First-principles data

| compound | space group | expt. | functional | volume [Å³ per atom] |
|---|---|---|---|---|
| Zr5HgSb3 | P63/mcm | - | r2SCAN meta-GGA | 21.8 |
| sodium fluoride (NaF) | Cmmm | NaF (Fm-3m): volume 12.44 Å³/atom (303 K, diffraction) | r2SCAN meta-GGA | 13.6 |
| Lu3O4Cl | R-3m | - | r2SCAN meta-GGA | 15.0 |
| lithium orthotantalate (Li3TaO4) | P2/c | volume 9.40 Å³/atom (diffraction) | DFT (PBE) | 9.6 |
| Cu2SeS4 | P21 | - | r2SCAN+rVV10 | 21.1 |
| BaCaCdP2 | Cmc21 | - | HSE06 hybrid DFT | 26.6 |
| indium(I) iodide (InI) | Cmcm | volume 37.20 Å³/atom (diffraction) | optB86b-vdW | 36.5 |
| HoFe4Ge2 | Pnnm | - | DFT (PBE) | 14.4 |
| AgTaCl7 | P-1 | - | r2SCAN meta-GGA | 27.5 |
| ScZr3Co2 | Cmme | - | r2SCAN meta-GGA | 18.6 |
| Co17VO24 | P-3m1 | - | r2SCAN+U | 9.5 |
| Cs2AgCl4 | Cmmm | - | HSE06 hybrid DFT | 34.1 |
| NaBaAlH6 | F-43m | - | r2SCAN meta-GGA | 13.7 |
| Pr3Si2O8Cl | C2/c | - | r2SCAN meta-GGA | 14.4 |
| potassium metavanadate (KVO3) | C2/m | KVO3 (Pbcm): volume 15.87 Å³/atom (diffraction) | r2SCAN meta-GGA | 15.8 |
| V3Mn | Pm-3n | - | r2SCAN meta-GGA | 13.1 |
| Na2Pt(OH)6 | P-3 | volume 9.33 Å³/atom (diffraction) | r2SCAN+rVV10 | 8.7 |
| Li3Ir | Fm-3m | - | r2SCAN meta-GGA | 13.0 |
| Cs3LuBr6 | R-3c | - | DFT (PBE) | 46.6 |
| LiCo2Mn3O8 | Cm | - | r2SCAN meta-GGA | 9.7 |
| GdNiIn2 | Cmcm | - | r2SCAN meta-GGA | 20.9 |
| Tl2CuAuS2 | C2/m | - | r2SCAN+rVV10 | 24.5 |
| GeTe | R-3m | GeTe (Fm-3m): volume 27.27 Å³/atom (diffraction) | r2SCAN+rVV10 | 28.5 |
| MnP2O7 | P63/m | - | r2SCAN+U | 12.2 |
| RbK3S2 | P-4m2 | - | HSE06 hybrid DFT | 35.4 |
| Pd3B | Pnma | volume 12.49 Å³/atom (diffraction) | r2SCAN meta-GGA | 12.7 |
| CuFe(CN)3 | P-1 | - | r2SCAN meta-GGA | 15.9 |
| SrHgSn | P63mc | - | r2SCAN meta-GGA | 29.3 |
| K2AlH5 | P4/mmm | - | r2SCAN meta-GGA | 15.4 |
| Na2Mn5Cl12 | Pm | - | r2SCAN+U+rVV10 | 24.7 |
| Fe2CoIr | P4/mmm | - | r2SCAN meta-GGA | 12.5 |
| RhPtSi | Pnma | - | r2SCAN meta-GGA | 13.9 |